| formula | symmetry | case | method | remark | mean atomic volume [Å3/atom] | lab value |
|---|---|---|---|---|---|---|
| BaHfN<sub>2</sub>O<sub>8</sub> | C2/m | - | SevenNet-0+D3(BJ) (machine-learned potential) | - | 13.4 | - |
| VPd<sub>3</sub> | Pm-3m | ε<sub>biax</sub> = +1.6% in the (111) plane | SCAN+rVV10 | not the ground state | 14.5 | unstrained VPd3 (I4/mmm): volume = 14.34 Å³/atom (diffraction) |
| Li<sub>2</sub>SnPbBr<sub>6</sub> | Pm | - | DFT-PBEsol | - | 31.4 | - |
| SiGe | Pmma | - | PET-MAD-S 1.6 (machine-learned potential) | - | 21.4 | - |
| Sn2GeSi5 | P3m1 | -0.8% biaxial strain in the (0001) plane | DFT-PBEsol | - | 23.3 | - |
| K2PtP2 | Cmcm | - | MACE-MPA-0+D3(BJ) (machine-learned potential) | doubtful: it relaxed to a cell whose proportions differ from the given one's by over 8% | 25.2 | - |
| kesterite Cu2ZnSnSe4 | I-4 | -1% biaxial strain in the (001) plane | DFT (r2SCAN) | - | 22.9 | unstrained Cu2ZnSnSe4 (I-42m): volume = 22.93 Å³/atom (diffraction) |
| Mg<sub>3</sub>ZnAg<sub>2</sub> | P4/mmm | - | r2SCAN+SOC | - | 17.8 | - |
| Hg2Ge2N3As | C2 | - | PET-OMat-S (machine-learned potential) | - | 17.3 | - |
| Pd<sub>3</sub>In | Pm-3m | uniaxial strain ε = -1% along [001] | DFT-PBEsol | - | 15.6 | - |
| Mg<sub>3</sub>ZnTe<sub>4</sub> | P-43m | ε<sub>biax</sub> = +4.5% in the (111) plane | MS1 | - | 34.7 | - |
| AgCuGa<sub>2</sub>Te<sub>3</sub>S | Cm | ε<sub>biax</sub> = +1.5% in the (001) plane | r2SCAN+SOC | - | 26.8 | - |
| InGa5PBi5 | Pmm2 | - | DFT (r2SCAN) | - | 30.8 | - |
| lithium hydrogen selenide (LiHSe) | Ama2 | - | DFT (LDA) | - | 16.6 | - |
| Zr<sub>6</sub>Cr<sub>3</sub>NiIr<sub>2</sub> | Cmmm | - | SevenNet-0 (machine-learned potential) | - | 17.2 | - |
| HgP<sub>2</sub> | P6<sub>3</sub>/mmc | - | HSE06+D3(BJ) | - | 21.0 | - |